Relaxed structures from a DFT study of interstitial Pd in InN (P63mc)

They can include metastable forms and reference structures, such as a clean host or a free molecule. Learned potentials proposed many of the starting structures, and made any amorphous part.

A periodic cell (In36N36Pd, charge +2, atomic moments summing to 1.8 μB), relaxed in HSE06:
73
Lattice="10.6423 0 0 5.3212 9.2165 0 0 0 11.4437" pbc="T T T"
In 3.583 2.072 0.009
In 7.109 2.067 0.012
In 5.344 5.133 0.012
Pd 5.323 9.203 1.101
N 10.661 2.004 2.136
N 7.077 8.224 2.14
N 14.22 8.209 2.137
N 3.581 2.066 2.17
N 7.09 2.065 2.172
N 5.335 5.104 2.171
N 8.878 5.121 2.159
N 12.43 5.116 2.156
N 10.651 8.202 2.155
In 5.334 1.036 2.871
In 8.796 1.073 2.95
In 3.567 4.099 2.873
In 7.102 4.099 2.875
In 10.651 4.105 2.854
In 8.89 7.162 2.856
In 12.404 7.157 2.861
In 1.871 1.078 2.951
In 5.33 7.076 2.951
N 5.341 1.045 5.03
N 3.576 4.105 5.032
N 7.105 4.104 5.035
N 10.66 4.094 5.005
N 8.877 7.184 5.007
N 12.44 7.182 5.01
N 1.801 1.041 5.083
N 8.88 1.038 5.08
N 5.338 7.173 5.079
In 10.661 2.063 5.741
In 8.88 5.126 5.687
In 12.442 5.123 5.687
In 7.117 8.203 5.739
In 10.658 8.216 5.687
In 14.202 8.201 5.741
In 3.584 2.071 5.752
In 7.099 2.069 5.755
In 5.341 5.118 5.758
N 8.868 5.117 7.846
N 12.441 5.114 7.845
N 10.651 8.215 7.845
N 3.567 2.059 7.915
N 7.107 2.055 7.92
N 10.655 2.057 7.915
N 5.335 5.133 7.925
N 7.112 8.197 7.914
N 14.195 8.195 7.918
In 10.653 4.133 8.503
In 8.908 7.155 8.501
In 12.395 7.154 8.495
In 1.795 1.034 8.561
In 5.335 1.027 8.588
In 8.879 1.031 8.572
In 3.558 4.107 8.587
In 7.11 4.105 8.587
In 5.334 7.18 8.577
N 10.658 4.202 10.675
N 8.975 7.121 10.672
N 12.336 7.119 10.666
N 1.796 1.035 10.767
N 5.345 1.033 10.759
N 8.902 1.024 10.787
N 3.57 4.115 10.758
N 7.112 4.109 10.758
N 5.338 7.215 10.8
In 10.674 2.231 11.283
In 7.286 8.13 11.282
In 14.028 8.11 11.276
In 8.877 5.121 11.439
In 12.442 5.12 11.435
In 10.658 8.214 11.433

A periodic cell (In36N36Pd, charge +1, atomic moments summing to 0.8 μB), relaxed in HSE06 with forces of up to 0.33 eV/Å left:
73
Lattice="10.6423 0 0 5.3212 9.2165 0 0 0 11.4437" pbc="T T T"
In 3.513 2.05 0.005
In 12.444 5.029 0.007
In 8.86 5.096 0.002
In 7.102 2.14 0.079
In 14.4 8.196 0.137
In 10.248 8.24 0.228
N 3.524 2.023 2.164
N 7.077 2.042 2.212
N 10.631 2.032 2.153
N 5.305 5.098 2.159
N 8.845 5.098 2.164
N 12.397 5.099 2.16
N 7.07 8.17 2.16
N 14.193 8.175 2.242
N 10.567 8.175 2.294
In 12.394 7.143 2.847
In 1.748 0.999 2.866
In 5.296 1.042 2.901
In 8.861 1.03 2.877
In 3.536 4.075 2.854
In 7.073 4.092 2.892
In 10.616 4.077 2.857
In 5.325 7.124 2.901
In 8.787 7.11 2.937
N 1.757 0.999 5.027
N 5.306 1.02 5.047
N 8.859 1.022 5.027
N 3.548 4.07 5.008
N 7.081 4.085 5.045
N 10.616 4.073 5.013
N 5.324 7.136 5.043
N 12.404 7.143 5.011
N 8.827 7.133 5.067
In 3.522 2.033 5.715
In 7.087 2.037 5.719
In 10.635 2.034 5.719
In 5.306 5.094 5.737
In 8.856 5.089 5.745
In 12.404 5.077 5.659
In 7.073 8.181 5.749
In 10.616 8.172 5.663
In 14.189 8.182 5.663
N 12.401 5.029 7.815
N 10.61 8.15 7.819
N 14.194 8.173 7.817
N 3.514 2.018 7.877
N 7.078 2.027 7.881
N 10.627 2.021 7.886
N 5.302 5.089 7.9
N 8.851 5.089 7.908
N 7.073 8.167 7.909
In 12.416 7.08 8.367
In 5.286 0.996 8.503
In 8.857 0.996 8.542
In 8.859 7.145 8.549
In 1.75 0.997 8.574
In 3.531 4.06 8.566
In 7.075 4.065 8.577
In 10.627 4.066 8.563
In 5.289 7.142 8.553
Pd 12.235 8.859 10.423
N 12.708 6.939 10.565
N 5.307 1.085 10.729
N 3.566 4.048 10.734
N 7.094 4.109 10.743
N 10.644 4.109 10.739
N 5.343 7.123 10.726
N 8.778 7.125 10.727
N 1.764 1.004 10.75
N 8.883 1.056 10.75
In 10.658 2.071 11.437
In 5.314 5.091 11.437
In 7.045 8.179 11.438

A periodic cell (In36N36Pd), relaxed in HSE06 with forces of up to 0.16 eV/Å left:
73
Lattice="10.6423 0 0 5.3212 9.2165 0 0 0 11.4437" pbc="T T T"
Pd 2.22 3.203 1.773
N 3.527 1.608 1.966
N 7.076 2.056 2.143
N 8.876 5.12 2.145
N 5.435 5.191 2.138
N 12.317 5.23 2.12
N 7.097 8.125 2.133
N 10.662 8.184 2.143
N 14.19 8.18 2.148
N 10.574 1.992 2.159
In 5.321 1.013 2.83
In 8.823 1.005 2.84
In 7.141 4.092 2.842
In 5.341 7.216 2.845
In 8.892 7.168 2.821
In 1.719 0.887 2.902
In 10.587 4.09 2.889
In 12.408 7.209 2.854
In 3.77 4.43 3.106
N 1.782 1.016 5.047
N 5.339 1.04 5.003
N 8.871 1.024 5.007
N 7.126 4.108 5.011
N 10.654 4.103 5.04
N 5.34 7.185 5.016
N 8.889 7.173 4.996
N 12.438 7.183 5.021
N 3.613 4.162 5.174
In 10.641 2.048 5.694
In 3.564 2.051 5.686
In 7.112 2.063 5.7
In 8.89 5.138 5.722
In 12.405 5.15 5.732
In 7.125 8.184 5.722
In 10.654 8.205 5.689
In 14.211 8.204 5.716
In 5.424 5.175 5.792
N 3.564 2.043 7.848
N 10.644 2.051 7.85
N 10.654 8.187 7.847
N 7.12 2.061 7.86
N 5.372 5.141 7.919
N 8.882 5.127 7.88
N 12.423 5.13 7.883
N 7.114 8.176 7.872
N 14.213 8.197 7.876
In 1.774 1.02 8.513
In 5.351 1.019 8.514
In 3.574 4.103 8.51
In 8.883 1.028 8.566
In 7.127 4.093 8.595
In 10.652 4.09 8.553
In 5.339 7.185 8.598
In 8.889 7.172 8.575
In 12.43 7.185 8.551
N 1.768 1.006 10.656
N 5.395 1.004 10.663
N 8.894 1.032 10.728
N 3.596 4.101 10.653
N 10.658 4.101 10.709
N 8.898 7.176 10.738
N 12.443 7.195 10.708
N 7.126 4.103 10.755
N 5.343 7.175 10.755
In 3.601 1.99 11.274
In 12.447 5.15 11.348
In 7.122 2.052 11.415
In 10.673 2.05 11.418
In 5.333 5.116 11.407
In 8.905 5.128 11.424
In 7.125 8.21 11.418
In 10.67 8.203 11.425
In 14.213 8.205 11.42

A periodic cell (In36N36Pd), relaxed in HSE06:
73
Lattice="10.6423 0 0 5.3212 9.2165 0 0 0 11.4437" pbc="T T T"
Pd 10.64 0.041 1.516
N 3.575 2.058 2.138
N 7.064 2.062 2.137
N 5.323 5.083 2.14
N 8.871 5.113 2.146
N 12.42 5.112 2.144
N 10.643 8.191 2.144
N 10.636 2.165 2.201
N 7.19 8.109 2.194
N 14.095 8.116 2.197
In 5.322 1.014 2.833
In 3.545 4.095 2.834
In 7.102 4.097 2.834
In 1.871 1.066 2.92
In 8.767 1.071 2.925
In 10.644 4.151 2.866
In 5.322 7.064 2.914
In 8.92 7.133 2.867
In 12.367 7.133 2.866
N 5.33 1.022 5.002
N 3.556 4.097 5.003
N 7.104 4.098 5.004
N 10.651 4.111 5.03
N 8.891 7.161 5.031
N 12.413 7.16 5.03
N 1.799 1.03 5.059
N 8.861 1.031 5.062
N 5.33 7.154 5.056
In 3.579 2.061 5.719
In 7.082 2.062 5.721
In 10.652 2.06 5.69
In 5.33 5.1 5.72
In 8.872 5.118 5.715
In 12.432 5.117 5.716
In 7.114 8.184 5.696
In 10.652 8.2 5.715
In 14.189 8.184 5.697
N 3.564 2.053 7.871
N 7.081 2.054 7.873
N 10.643 2.051 7.854
N 5.323 5.102 7.875
N 8.864 5.114 7.875
N 12.424 5.113 7.876
N 7.101 8.184 7.858
N 10.643 8.196 7.876
N 14.185 8.184 7.86
In 1.78 1.023 8.519
In 8.864 1.023 8.521
In 10.643 4.096 8.545
In 5.322 7.16 8.528
In 8.872 7.164 8.55
In 12.413 7.163 8.549
In 5.322 1.021 8.578
In 3.55 4.092 8.578
In 7.096 4.093 8.578
N 1.808 1.045 10.67
N 5.329 1.027 10.741
N 8.851 1.043 10.673
N 3.554 4.103 10.741
N 7.103 4.102 10.74
N 10.649 4.131 10.708
N 5.329 7.147 10.683
N 8.895 7.162 10.712
N 12.399 7.16 10.712
In 3.552 2.052 11.411
In 7.107 2.051 11.411
In 10.652 2.099 11.353
In 5.329 5.13 11.416
In 8.874 5.127 11.423
In 12.424 5.125 11.422
In 7.136 8.184 11.369
In 10.648 8.197 11.422
In 14.159 8.178 11.364

A periodic cell (In36N36Pd, charge +4), relaxed in HSE06:
73
Lattice="10.6423 0 0 5.3212 9.2165 0 0 0 11.4437" pbc="T T T"
In 3.569 2.055 0.02
In 7.097 2.051 0.023
In 5.331 5.109 0.021
Pd 10.64 0.001 0.883
N 10.652 1.84 2.025
N 6.927 8.296 2.03
N 14.357 8.286 2.022
N 8.86 5.11 2.128
N 12.431 5.103 2.126
N 10.642 8.207 2.124
N 3.566 2.054 2.166
N 7.087 2.054 2.168
N 5.326 5.102 2.167
In 10.641 4.131 2.834
In 8.903 7.144 2.831
In 12.373 7.139 2.833
In 5.325 1.045 2.877
In 3.571 4.083 2.878
In 7.081 4.083 2.877
In 5.323 7.069 2.948
In 1.867 1.071 2.951
In 8.785 1.068 2.951
N 5.329 1.046 5.027
N 3.573 4.087 5.028
N 7.085 4.085 5.029
N 10.648 4.066 4.961
N 8.847 7.185 4.96
N 12.445 7.182 4.961
N 1.786 1.028 5.072
N 8.871 1.025 5.073
N 5.326 7.163 5.071
In 8.855 5.111 5.65
In 12.442 5.109 5.649
In 10.646 8.217 5.649
In 10.65 2.042 5.741
In 7.096 8.197 5.741
In 14.199 8.194 5.743
In 3.567 2.057 5.757
In 7.092 2.056 5.758
In 5.33 5.107 5.755
N 8.852 5.105 7.803
N 12.434 5.101 7.802
N 10.641 8.205 7.802
N 3.538 2.034 7.937
N 7.112 2.033 7.94
N 10.646 2.049 7.926
N 5.323 5.128 7.937
N 7.102 8.183 7.925
N 14.184 8.18 7.93
In 10.642 4.142 8.449
In 12.369 7.135 8.447
In 8.912 7.136 8.451
In 1.767 1.011 8.561
In 5.324 1.01 8.568
In 8.885 1.01 8.561
In 3.543 4.093 8.569
In 7.102 4.092 8.571
In 5.324 7.173 8.558
N 10.646 4.256 10.624
N 9.007 7.085 10.625
N 12.282 7.086 10.62
N 5.332 1.027 10.745
N 3.56 4.093 10.746
N 7.098 4.088 10.748
N 1.684 0.966 10.866
N 8.985 0.955 10.874
N 5.324 7.287 10.864
In 10.656 2.33 11.236
In 13.951 8.044 11.231
In 7.344 8.054 11.243
In 8.853 5.107 11.411
In 12.442 5.108 11.406
In 10.647 8.213 11.404

A periodic cell (In36N36Pd, charge +2), relaxed in HSE06 with forces of up to 0.22 eV/Å left:
73
Lattice="10.6423 0 0 5.3212 9.2165 0 0 0 11.4437" pbc="T T T"
In 3.523 1.974 0.044
In 7.138 1.977 0.037
Pd 0.024 0.041 0.941
N 6.975 8.291 2.08
N 14.373 8.304 2.066
N 3.56 2.07 2.191
N 7.106 2.071 2.187
N 10.65 2.266 2.214
N 5.338 5.099 2.162
N 8.854 5.216 2.16
N 12.467 5.22 2.158
N 10.663 8.251 2.16
In 8.859 7.254 2.831
In 12.464 7.258 2.826
In 5.333 1.08 2.9
In 1.78 1.156 2.922
In 8.884 1.159 2.923
In 3.554 4.114 2.869
In 7.12 4.114 2.867
In 10.659 4.273 2.919
In 5.344 7.086 2.939
N 3.557 4.092 5.028
N 7.124 4.094 5.026
N 8.864 7.225 4.985
N 12.465 7.228 4.979
N 1.772 1.058 5.062
N 5.337 1.07 5.06
N 8.904 1.06 5.064
N 10.663 4.168 5.07
N 5.342 7.155 5.081
In 5.34 5.079 5.72
In 8.86 5.169 5.695
In 12.465 5.171 5.695
In 7.103 8.23 5.735
In 10.664 8.227 5.673
In 14.224 8.231 5.736
In 3.551 2.061 5.77
In 7.122 2.063 5.768
In 10.661 2.11 5.751
N 10.654 8.197 7.834
N 7.135 2.001 7.948
N 10.651 2.061 7.933
N 5.332 5.016 7.871
N 8.852 5.116 7.853
N 12.453 5.116 7.853
N 7.097 8.179 7.914
N 14.212 8.179 7.914
N 3.517 1.997 7.953
In 10.653 4.143 8.49
In 5.334 7.068 8.477
In 8.907 7.155 8.497
In 12.401 7.155 8.498
In 1.733 0.992 8.635
In 5.328 1.008 8.586
In 8.919 0.997 8.626
In 3.541 4.058 8.592
In 7.121 4.06 8.593
N 5.345 6.96 10.629
N 10.659 4.263 10.655
N 8.975 7.125 10.669
N 12.354 7.131 10.671
N 5.329 1.018 10.76
N 3.52 4.011 10.767
N 7.153 4.016 10.766
N 1.634 0.932 10.918
N 9.015 0.946 10.889
In 7.177 7.94 11.239
In 14.154 7.957 11.221
In 10.643 2.373 11.432
In 5.335 4.977 11.439
In 8.866 5.128 11.442
In 12.454 5.13 11.44
In 10.663 8.206 11.44

A periodic cell (In36N36Pd, charge +3, atomic moments summing to 0.9 μB), relaxed in DD-RSH-CAM:
73
Lattice="10.6423 0 0 5.3212 9.2165 0 0 0 11.4437" pbc="T T T"
In 3.552 2.028 0.03
In 7.118 2.029 0.027
In 5.337 5.05 0.011
Pd 10.659 0.054 0.949
N 10.66 2.078 2.135
N 6.973 8.298 2.076
N 14.364 8.303 2.063
N 3.575 2.068 2.18
N 7.095 2.068 2.179
N 5.337 5.11 2.169
N 8.865 5.159 2.155
N 12.451 5.159 2.153
N 10.658 8.223 2.154
In 1.843 1.119 2.947
In 5.334 1.054 2.884
In 8.829 1.122 2.946
In 3.57 4.104 2.875
In 7.102 4.104 2.874
In 10.655 4.188 2.877
In 5.343 7.088 2.946
In 8.89 7.192 2.856
In 12.416 7.19 2.857
N 5.339 1.051 5.044
N 3.57 4.095 5.032
N 7.109 4.095 5.032
N 10.661 4.114 5.02
N 8.866 7.199 4.998
N 12.457 7.199 4.996
N 1.789 1.042 5.078
N 8.889 1.042 5.077
N 5.341 7.166 5.079
In 10.66 2.073 5.745
In 5.338 5.102 5.741
In 8.866 5.134 5.693
In 12.454 5.134 5.693
In 7.108 8.209 5.746
In 10.66 8.22 5.691
In 14.215 8.21 5.745
In 3.571 2.063 5.759
In 7.106 2.063 5.758
N 8.859 5.117 7.846
N 12.448 5.117 7.846
N 10.655 8.205 7.845
N 3.537 2.025 7.947
N 7.126 2.026 7.944
N 10.653 2.06 7.933
N 5.333 5.089 7.909
N 7.107 8.187 7.931
N 14.203 8.187 7.93
In 10.653 4.147 8.475
In 5.334 7.134 8.544
In 8.914 7.152 8.496
In 12.396 7.153 8.495
In 1.758 1.009 8.594
In 5.332 1.017 8.585
In 8.903 1.011 8.593
In 3.551 4.086 8.583
In 7.113 4.086 8.582
N 10.657 4.282 10.646
N 5.341 7.113 10.749
N 8.992 7.116 10.669
N 12.33 7.12 10.668
N 5.335 1.027 10.76
N 3.545 4.061 10.758
N 7.129 4.063 10.758
N 1.663 0.961 10.906
N 9.001 0.964 10.893
In 10.652 2.364 11.312
In 7.257 8.011 11.262
In 14.066 8.015 11.252
In 8.862 5.128 11.437
In 12.455 5.129 11.434
In 10.66 8.214 11.435

A periodic cell (In36N36Pd, charge +2, atomic moments summing to 1.8 μB), relaxed in DD-RSH-CAM:
73
Lattice="10.6423 0 0 5.3212 9.2165 0 0 0 11.4437" pbc="T T T"
In 3.581 2.07 0.009
In 7.111 2.064 0.009
In 5.342 5.135 0.007
In 8.873 5.12 0.005
In 12.443 5.121 0.003
In 10.658 8.214 0.002
Pd 5.326 9.205 1.086
N 10.663 2.003 2.127
N 7.076 8.226 2.128
N 14.225 8.212 2.125
N 3.582 2.066 2.169
N 7.089 2.064 2.169
N 5.335 5.104 2.166
N 8.88 5.123 2.168
N 12.429 5.119 2.166
N 10.651 8.2 2.166
In 5.334 1.036 2.872
In 1.871 1.078 2.945
In 8.8 1.074 2.941
In 3.567 4.099 2.872
In 7.101 4.098 2.871
In 10.651 4.102 2.861
In 5.333 7.079 2.942
In 8.885 7.165 2.864
In 12.411 7.162 2.865
N 5.34 1.039 5.032
N 3.57 4.106 5.032
N 7.108 4.104 5.032
N 10.659 4.098 5.013
N 8.879 7.181 5.016
N 12.438 7.181 5.016
N 1.8 1.04 5.077
N 8.881 1.038 5.072
N 5.339 7.173 5.071
In 3.581 2.069 5.745
In 7.099 2.067 5.745
In 10.66 2.063 5.733
In 5.339 5.118 5.745
In 8.879 5.126 5.704
In 12.439 5.124 5.704
In 7.115 8.202 5.731
In 10.658 8.212 5.704
In 14.204 8.201 5.73
N 3.565 2.057 7.911
N 7.106 2.054 7.913
N 10.655 2.057 7.911
N 5.333 5.13 7.915
N 8.868 5.116 7.861
N 12.44 5.114 7.861
N 7.112 8.196 7.909
N 10.651 8.214 7.861
N 14.195 8.195 7.91
In 10.653 4.13 8.515
In 8.906 7.157 8.511
In 12.399 7.156 8.504
In 1.792 1.033 8.561
In 5.334 1.029 8.591
In 8.879 1.031 8.569
In 3.56 4.104 8.589
In 7.106 4.102 8.588
In 5.333 7.178 8.569
N 10.658 4.212 10.685
N 8.982 7.117 10.681
N 12.331 7.117 10.674
N 1.795 1.034 10.766
N 5.345 1.031 10.762
N 8.908 1.025 10.784
N 3.568 4.114 10.76
N 7.112 4.108 10.759
N 5.34 7.218 10.793
In 10.677 2.237 11.274
In 7.29 8.13 11.27
In 14.028 8.111 11.263

A periodic cell (In36N36Pd, charge +1, atomic moments summing to 0.8 μB), relaxed in DD-RSH-CAM with forces of up to 0.13 eV/Å left:
73
Lattice="10.6423 0 0 5.3212 9.2165 0 0 0 11.4437" pbc="T T T"
In 3.518 2.049 0.003
In 12.446 5.013 0.011
In 8.858 5.09 0.002
In 7.103 2.132 0.062
In 10.232 8.232 0.222
In 14.397 8.203 0.15
N 3.527 2.025 2.161
N 7.076 2.038 2.199
N 10.631 2.032 2.157
N 5.304 5.099 2.159
N 8.847 5.093 2.163
N 12.398 5.101 2.162
N 7.067 8.174 2.16
N 14.186 8.175 2.25
N 10.565 8.169 2.289
In 1.753 1.003 2.864
In 5.299 1.036 2.891
In 8.86 1.031 2.876
In 3.537 4.077 2.858
In 7.073 4.087 2.879
In 10.619 4.077 2.858
In 5.323 7.127 2.893
In 8.784 7.108 2.924
In 12.39 7.142 2.86
N 1.759 1.004 5.025
N 5.309 1.018 5.042
N 8.86 1.02 5.027
N 3.547 4.073 5.012
N 7.083 4.083 5.036
N 10.62 4.074 5.014
N 5.32 7.141 5.038
N 12.403 7.145 5.024
N 8.831 7.137 5.059
In 3.526 2.035 5.713
In 7.088 2.037 5.719
In 10.634 2.034 5.718
In 5.31 5.099 5.726
In 8.856 5.092 5.733
In 12.405 5.078 5.673
In 7.074 8.183 5.736
In 10.615 8.175 5.677
In 14.189 8.184 5.68
N 12.401 5.028 7.826
N 10.605 8.154 7.831
N 14.191 8.174 7.833
N 3.515 2.022 7.876
N 7.079 2.028 7.885
N 10.628 2.024 7.885
N 5.303 5.094 7.894
N 8.851 5.091 7.9
N 7.071 8.17 7.901
In 12.411 7.081 8.369
In 5.286 1.002 8.508
In 1.752 1 8.572
In 8.861 1.002 8.554
In 3.537 4.065 8.568
In 7.076 4.071 8.573
In 10.623 4.068 8.567
In 5.292 7.146 8.559
In 8.851 7.146 8.553
Pd 12.242 8.852 10.41
N 12.709 6.928 10.565
N 1.768 1.004 10.747
N 5.306 1.071 10.73
N 3.572 4.047 10.734
N 7.093 4.107 10.739
N 10.643 4.106 10.74
N 5.335 7.125 10.732
N 8.761 7.114 10.726
N 8.892 1.055 10.756
In 10.663 2.068 11.441
In 5.316 5.092 11.439
In 7.041 8.182 11.439

A periodic cell (In36N36Pd), relaxed in DD-RSH-CAM with forces of up to 0.22 eV/Å left:
73
Lattice="10.6423 0 0 5.3212 9.2165 0 0 0 11.4437" pbc="T T T"
Pd 2.225 3.199 1.751
N 3.534 1.605 1.954
N 7.079 2.054 2.15
N 8.875 5.121 2.148
N 5.437 5.191 2.138
N 12.321 5.232 2.108
N 7.099 8.12 2.135
N 10.659 8.185 2.15
N 10.577 1.994 2.158
N 14.191 8.182 2.152
In 5.323 1.013 2.841
In 8.83 1.008 2.848
In 7.14 4.091 2.846
In 5.341 7.215 2.848
In 8.892 7.166 2.834
In 1.723 0.889 2.883
In 10.597 4.093 2.873
In 12.409 7.209 2.853
In 3.761 4.433 3.089
N 1.785 1.02 5.034
N 5.338 1.038 5.011
N 8.875 1.026 5.013
N 7.13 4.103 5.01
N 10.658 4.101 5.028
N 5.34 7.189 5.014
N 8.89 7.173 5.005
N 12.437 7.182 5.019
N 3.612 4.158 5.162
In 3.563 2.051 5.695
In 7.113 2.059 5.707
In 10.647 2.05 5.699
In 8.894 5.134 5.718
In 12.408 5.147 5.728
In 7.123 8.191 5.718
In 10.655 8.202 5.702
In 14.208 8.204 5.716
In 5.423 5.173 5.769
N 3.563 2.042 7.857
N 7.118 2.058 7.864
N 10.645 2.052 7.855
N 5.37 5.141 7.901
N 8.883 5.125 7.877
N 12.421 5.131 7.881
N 7.112 8.18 7.869
N 10.654 8.187 7.857
N 14.21 8.197 7.875
In 1.772 1.019 8.525
In 5.351 1.018 8.527
In 3.575 4.106 8.507
In 8.882 1.028 8.57
In 7.123 4.095 8.586
In 10.651 4.092 8.562
In 5.337 7.183 8.586
In 8.885 7.17 8.574
In 12.43 7.184 8.56
N 1.766 1.005 10.667
N 5.398 1.001 10.672
N 8.889 1.032 10.731
N 3.598 4.106 10.651
N 7.123 4.103 10.749
N 10.656 4.101 10.716
N 5.341 7.176 10.747
N 8.895 7.175 10.737
N 12.441 7.201 10.713
In 3.601 1.993 11.262
In 12.447 5.153 11.337
In 10.666 2.049 11.422
In 7.12 2.054 11.424
In 5.334 5.119 11.41
In 8.898 5.128 11.428
In 7.121 8.206 11.422
In 10.663 8.201 11.433
In 14.213 8.205 11.426

A periodic cell (In36N36Pd), relaxed in DD-RSH-CAM with forces of up to 0.12 eV/Å left:
73
Lattice="10.6423 0 0 5.3212 9.2165 0 0 0 11.4437" pbc="T T T"
Pd 10.641 0.04 1.492
N 3.576 2.059 2.141
N 7.064 2.062 2.138
N 5.323 5.081 2.141
N 8.87 5.112 2.149
N 12.422 5.112 2.149
N 10.643 8.193 2.147
N 10.636 2.165 2.193
N 7.191 8.109 2.189
N 14.094 8.117 2.191
In 5.322 1.015 2.839
In 3.546 4.095 2.841
In 7.102 4.096 2.839
In 1.865 1.063 2.904
In 8.772 1.068 2.908
In 10.645 4.149 2.865
In 5.322 7.069 2.897
In 8.919 7.134 2.865
In 12.369 7.135 2.865
N 1.795 1.029 5.048
N 5.328 1.022 5.005
N 3.553 4.099 5.007
N 7.103 4.099 5.006
N 10.65 4.109 5.029
N 5.33 7.159 5.044
N 8.887 7.163 5.03
N 12.415 7.163 5.029
N 8.865 1.03 5.05
In 3.572 2.059 5.716
In 7.086 2.059 5.714
In 10.651 2.059 5.696
In 5.328 5.107 5.715
In 8.871 5.12 5.713
In 12.428 5.12 5.717
In 7.111 8.187 5.7
In 10.651 8.198 5.714
In 14.191 8.187 5.7
N 3.562 2.052 7.869
N 7.084 2.052 7.867
N 10.644 2.051 7.86
N 5.324 5.105 7.871
N 8.866 5.115 7.873
N 12.423 5.115 7.877
N 7.102 8.184 7.863
N 10.644 8.194 7.875
N 14.186 8.184 7.864
In 1.78 1.023 8.528
In 8.865 1.023 8.529
In 5.323 7.161 8.538
In 5.323 1.021 8.572
In 3.55 4.093 8.574
In 7.097 4.093 8.571
In 10.643 4.097 8.552
In 8.873 7.163 8.556
In 12.414 7.164 8.556
N 1.81 1.044 10.679
N 5.329 1.026 10.737
N 8.851 1.042 10.681
N 3.555 4.101 10.739
N 7.103 4.1 10.736
N 10.65 4.133 10.713
N 5.329 7.146 10.692
N 8.899 7.159 10.716
N 12.398 7.157 10.717
In 3.555 2.052 11.417
In 7.104 2.051 11.415
In 10.653 2.101 11.352
In 5.33 5.126 11.42
In 8.873 5.125 11.429
In 12.426 5.124 11.43
In 7.139 8.18 11.372
In 10.649 8.198 11.428
In 14.158 8.175 11.365

A periodic cell (In36N36Pd, charge +4), relaxed in DD-RSH-CAM:
73
Lattice="10.6423 0 0 5.3212 9.2165 0 0 0 11.4437" pbc="T T T"
In 3.568 2.057 0.015
In 7.093 2.054 0.016
In 5.329 5.112 0.015
Pd 10.642 0.002 0.883
N 10.653 1.843 2.026
N 6.934 8.292 2.027
N 14.353 8.282 2.02
N 8.863 5.109 2.134
N 12.429 5.103 2.13
N 10.643 8.203 2.128
N 3.567 2.054 2.161
N 7.085 2.053 2.162
N 5.325 5.101 2.16
In 10.642 4.132 2.849
In 8.907 7.14 2.847
In 12.371 7.137 2.849
In 5.325 1.04 2.868
In 1.869 1.067 2.938
In 8.784 1.066 2.938
In 3.568 4.084 2.869
In 7.082 4.084 2.868
In 5.325 7.07 2.935
N 5.328 1.042 5.02
N 3.57 4.088 5.021
N 7.086 4.087 5.021
N 10.648 4.068 4.977
N 8.851 7.182 4.976
N 12.442 7.179 4.976
N 1.786 1.028 5.063
N 8.87 1.025 5.062
N 5.327 7.162 5.06
In 10.648 2.039 5.736
In 3.567 2.056 5.747
In 7.089 2.056 5.747
In 5.328 5.106 5.747
In 8.852 5.109 5.667
In 12.443 5.107 5.667
In 7.094 8.196 5.736
In 10.647 8.218 5.667
In 14.201 8.194 5.736
N 8.852 5.105 7.814
N 12.436 5.101 7.814
N 10.642 8.208 7.814
N 3.538 2.035 7.932
N 7.112 2.034 7.935
N 10.645 2.045 7.923
N 5.323 5.131 7.933
N 7.1 8.186 7.921
N 14.188 8.183 7.924
In 10.643 4.138 8.442
In 8.91 7.14 8.445
In 12.376 7.139 8.44
In 1.767 1.012 8.566
In 5.324 1.013 8.571
In 8.884 1.011 8.565
In 3.546 4.095 8.571
In 7.101 4.094 8.572
In 5.325 7.177 8.565
N 10.645 4.258 10.622
N 9.01 7.084 10.624
N 12.282 7.085 10.619
N 5.33 1.024 10.746
N 3.557 4.096 10.746
N 7.098 4.092 10.747
N 1.685 0.968 10.869
N 8.982 0.957 10.878
N 5.324 7.288 10.866
In 10.653 2.332 11.241
In 13.949 8.045 11.239
In 7.346 8.054 11.246
In 8.857 5.11 11.416
In 12.436 5.111 11.411
In 10.647 8.207 11.409

A periodic cell (In36N36Pd, charge +2), relaxed in DD-RSH-CAM with forces of up to 0.13 eV/Å left:
73
Lattice="10.6423 0 0 5.3212 9.2165 0 0 0 11.4437" pbc="T T T"
In 3.529 1.991 0.029
In 7.132 1.992 0.024
In 8.864 5.125 -0.001
Pd 0.027 0.03 0.954
N 6.987 8.284 2.087
N 14.373 8.302 2.073
N 3.564 2.071 2.181
N 7.102 2.068 2.178
N 10.653 2.251 2.211
N 5.337 5.101 2.159
N 8.854 5.204 2.161
N 12.467 5.215 2.159
N 10.664 8.239 2.16
In 12.456 7.246 2.848
In 1.791 1.15 2.912
In 5.332 1.067 2.883
In 8.88 1.157 2.912
In 3.557 4.114 2.865
In 7.114 4.111 2.864
In 10.662 4.263 2.91
In 5.349 7.087 2.936
In 8.871 7.235 2.851
N 5.336 1.057 5.046
N 3.559 4.094 5.024
N 7.118 4.094 5.023
N 8.868 7.212 5.003
N 12.46 7.217 4.997
N 1.778 1.05 5.055
N 8.898 1.053 5.056
N 10.663 4.155 5.063
N 5.342 7.159 5.079
In 7.114 2.06 5.75
In 10.661 2.096 5.737
In 5.338 5.086 5.721
In 8.863 5.151 5.704
In 12.459 5.156 5.704
In 7.106 8.222 5.736
In 10.662 8.222 5.694
In 14.22 8.225 5.735
In 3.556 2.059 5.752
N 3.522 2.008 7.941
N 7.131 2.011 7.935
N 10.65 2.06 7.923
N 5.331 5.038 7.873
N 8.857 5.117 7.86
N 12.447 5.119 7.861
N 7.102 8.181 7.917
N 10.655 8.199 7.852
N 14.207 8.182 7.916
In 10.652 4.136 8.498
In 5.333 7.087 8.491
In 8.907 7.155 8.509
In 12.402 7.157 8.513
In 1.738 0.999 8.619
In 5.328 1.016 8.583
In 8.913 1.004 8.612
In 3.544 4.069 8.584
In 7.116 4.07 8.583
N 5.344 6.989 10.65
N 10.658 4.264 10.663
N 8.979 7.121 10.679
N 12.351 7.131 10.683
N 5.328 1.02 10.757
N 3.524 4.025 10.758
N 7.147 4.028 10.756
N 1.64 0.938 10.918
N 9.008 0.953 10.887
In 7.191 7.956 11.249
In 14.14 7.974 11.238
In 10.643 2.368 11.429
In 5.336 4.993 11.437
In 12.453 5.131 11.442
In 10.661 8.208 11.441
